DFT results

At the PET-MAD-S 1.6 (machine-learned potential) level, tetragonal YScZnIn (space group P4<sub>2</sub>/mmc) shows a mean atomic volume of 22.6 Å³ per atom.
At the r²SCAN level, Mn2Ga5 (space group P4/mbm) (-1.5% biaxial strain in the (001) plane) shows a lattice parameter a of 8.667 angstrom, a unit cell dimension c of 2.705 angstrom, a crystal density of 7.494 g/cm3, an average nearest-neighbour interatomic distance of 2.596 angstrom, a shortest Mn–X distance (X in the first shell) of 2.581 angstrom and a longest Mn–X distance (X = first-shell neighbor) of 2.705 angstrom. In the lab, unstrained Mn2Ga5 (κ, Hg5Mn2 type, P4/mbm) shows a = 8.8, c = 2.69 Å.
At the GFN1-xTB (tight binding) level, 3R-MoS<sub>2</sub> (space group R3m) (remark: doubtful: it relaxed to a cell whose proportions differ from the given one's by over 8%) shows a mean atomic volume of 17.8 Å³ per atom. Measurements on it find a volume of 17.61 Å³/atom (diffraction).
According to r²SCAN, trigonal Ta<sub>2</sub>NbSiC<sub>4</sub> (space group P3m1) has a density of states N(E) averaged over approximately E<sub>F</sub> ± 0.2 eV of 0.453 states/eV per atom.
According to PET-OMat-S (machine-learned potential), V2InGe (space group P4/mmm) has a lowest optical phonon frequency at Γ (imaginary shown as negative) of 107.3 cm^-1.
At the HSE06 level, monoclinic La<sub>2</sub>Ni<sub>2</sub>O<sub>5</sub> (space group C2/c) shows a maximum site-projected spin moment of 1.696 Bohr magnetons.
At the r2SCAN+rVV10 level, tetragonal WSe<sub>3</sub> (space group P-42<sub>1</sub>m) (remark: doubtful: it includes the strain energy of another functional's geometry) shows a formation energy from the elements of 0.24 eV atom⁻¹.
According to PBEsol+DMFT, tetragonal HgCr<sub>2</sub>O<sub>4</sub> (space group I4<sub>1</sub>/amd) (-1% equibiaxial strain in (100)) has a maximum long-time d-shell magnetic moment in the paramagnetic phase of 2.935 Bohr magnetons and a max. instantaneous d moment of 3.069 Bohr magnetons.
At the WC level, tetragonal Rh<sub>4</sub>CuZnGa<sub>2</sub> (space group P4/mmm) shows a density of states N(E) averaged over approximately E<sub>F</sub> ± 0.2 eV of 0.622 states/eV per atom.
According to r²SCAN, Ce2MnCuSi4 (space group Amm2) has a density of states N(E) averaged over approximately E<sub>F</sub> ± 0.2 eV of 1.260 states/eV per atom, a spin polarization ratio near the Fermi energy of -3.65 % and a maximum site-projected spin moment of 2.279 Bohr magnetons.
According to WC, a 2D form of SnSe (both in-plane lattice constants changed by +3%) has an ionization potential (IP) of 4.60 eV.
At the WC level, orthorhombic V<sub>2</sub>CoIn (space group Immm) shows a density of states N(E) averaged over approximately E<sub>F</sub> ± 0.2 eV of 1.077 states/eV per atom and a mean magnitude of the group velocity on the Fermi surface of 2.158 10⁵ m/s.
At the PBEsol level, orthorhombic TaCo<sub>2</sub>B<sub>4</sub> (space group Immm) shows an elastic-constant Debye temperature T<sub>D</sub> of 750.5 K.
At the HSE06 level, La2MnIr3As4 (space group P-4m2) shows a density of states N(E) averaged over approximately E<sub>F</sub> ± 0.2 eV of 0.306 states/eV per atom, a spin polarization ratio near the Fermi energy of 2.93 % and a maximum site-projected spin moment of 4.182 Bohr magnetons.
At the HSE06 level, Au2CdGeTe4 (space group Amm2) (remark: doubtful: it includes the strain energy of another functional's geometry) shows a formation energy from the elements of -0.14 eV atom⁻¹.
According to PBEsol, YGa2 (space group Cmcm) has a formation energy from the elements of -0.47 eV atom⁻¹. Measurements on YGa2 (P6/mmm) find a formation enthalpy of -204 kJ/mol, or -0.706 eV per atom (give or take 0.024, by direct synthesis calorimetry).